In the lab, FePt (P4/mmm) at ambient pressure shows a net moment of 1.7 μB/atom. At the HSE06 hybrid DFT level, L10 FePt (under an applied pressure of 12 GPa) shows a net magnetization of 1.8 μB/atom.
According to r²SCAN0, LiFeZr2O6 in R3 has a net magnetization of 0.5 μB/atom.
According to HSE06 hybrid DFT, Mn2Fe2PdPt in P2/m (remark: not the ground state) has a net magnetization of 2.5 μB/atom.
According to r2SCAN meta-GGA, VTe2 in P-6m2 has a net magnetization of 0.3 μB/atom.